Computed values

compound; space group; case; theory; result; experiment
LiGaS2; I-42d; -; r2SCAN+D3(BJ); computed band gap 3.53 eV; LiGaS2 (orthorhombic Pna21): band gap = 4.15 eV (single crystal, optical absorption)
HfPd2; I4/mmm; Au substituting for Pd, 1 in 18; PBE; substitution energy -0.02 eV; -
SrZnPF; -; (100) film, about 8 Å thick, with Ni for the outermost Zn; PBE; density of states within about 0.2 eV of the Fermi level 0.304 states/eV per atom; -
Sn2Ge5Si5; P3m1; neutral Ge vacancy (site 1 of 5), 36-atom supercell; HSE06; "net spin moment of the cell 0.000 μB; largest spin moment on one atom 0.000 μB"; -